According to PBE0@PBE, GaInB$_2$N$_4$ [P2/m] has a calculated band gap of 3.45 eV.
At the GGA-PBE level, CoSb$_2$ [Pnnm] (+1% uniaxial strain along [010]) shows a calculated band gap of 0.00 eV. Measurements on unstrained CoSb2 (P21/c) find a band gap of 0.17 eV (thermal gap).
At the LDA level, Cd$_5$ZnS$_2$Se$_4$ [P3m1] shows a calculated band gap of 0.44 eV.
According to GW (G0W0 from PBE), FeSi-type RuSi [P213] (remark: doubtful: the step to a band edge, which was taken from another method's bands, may not hold here) has a calculated band gap of 0.32 eV. When it is measured, the band gap is 0.26 eV (electrical transport).